DFT results

TaSi2N4 in R3m / r2SCAN meta-GGA / bulk modulus: 104 GPa
Se2S in P2/c, monoclinic, temperature: 600, bands: hse06, carriers: holes, doping: 19 / AMSET without the carriers' screening of phonons (r²SCAN's bands fitted to HSE06's, with spin-orbit coupling) / rate at which polar phonons scatter holes in the pure crystal at 600 K: 13.7 per ps / Seebeck coefficient with 10¹⁹ holes per cm³ at 600 K by AMSET: 445 μV/K
Li5Sn2 in R-3m, rhombohedral / r2SCAN meta-GGA / volume: 18.1 Å³ per atom [experiment: volume = 18.37 Å³/atom (diffraction)]
CuHgZnGaTe4 in I-4, tetragonal / HSE06 hybrid DFT / volume: 29.7 Å³ per atom
stannite-type Cu2HgSiTe4 / AMSET without the carriers' screening of phonons (r²SCAN's bands fitted to HSE06's, with spin-orbit coupling) / share of polar phonons in the pure crystal's scattering of holes at 300 K: 94 % / ratio of the best axis's peak power factor with holes at 300 K by AMSET to the worst axis's at that doping: 1.0 / peak power factor with holes at 300 K by AMSET along the best axis: 15.0 μW/(cm K²) / conductivity with 10¹⁹ holes per cm³ at 300 K by AMSET: 185 S/cm / mobility with 10¹⁹ holes per cm³ at 300 K by AMSET: 115 cm²/(V s)
Nb3Tc4ZnSi in I4mm, tetragonal / DFT (PBEsol) / shear modulus: 113 GPa / Young's modulus: 293 GPa
ZnGa2GeP4 in I-42m, tetragonal, temperature: 400 / HSE06 hybrid DFT / lattice thermal conductivity along c at 400 K by the Boltzmann equation in HSE06: 39.85 W/(m K)
Ni3O4 in Cmmm, orthorhombic, temperature: 300 / r²SCAN+U / share of the heat-carrying phonons' scattering that is by four-phonon collisions at 300 K by the Boltzmann equation in r2SCAN+U: 3.6 % / free path beyond which half of the heat is carried at 300 K by the Boltzmann equation in r2SCAN+U: 60.8 nm
NbCoB4 in Cmmm, orthorhombic / DFT (PBEsol) / shear modulus: 158 GPa / Young's modulus: 402 GPa
baddeleyite-type NbON, (11-1) slab / r²SCAN+rVV10 / ionization potential: 6.56 eV
LaPt2B in P6222, hexagonal / r²SCAN, with independent particles / film's extinction coefficient k at 193 nm: 2.05 / film's refractive index n at 193 nm: 1.62 / thickness for an optical density of 3 at 193 nm: 53 nm
NbReTe4 in Pmma / r²SCAN+rVV10 / net magnetic moment: 0.00 μB per atom